DFT results

Compound  Symmetry  Case  experiment  Functional  Volume [Å³/atom]
ordered Hf$_{0.5}$Ti$_{0.5}$O$_2$  P2$_1$  -  -  MACE-MPA-0 (machine-learned potential)  10.4
ε-dititanium nitride  -  -1.6% biaxial strain in the (001) plane  unstrained Ti2N (P42/mnm): volume 12.37 Å³/atom (diffraction)  GFN1-xTB (tight binding)  12.1
AgCrSSe  R3m  +1.5% uniaxial strain along [0001]  -  PET-OMat-S (machine-learned potential)  20.1
h-boron nitride  -  -  volume 9.04 Å³/atom (diffraction)  r²SCAN+rVV10  8.9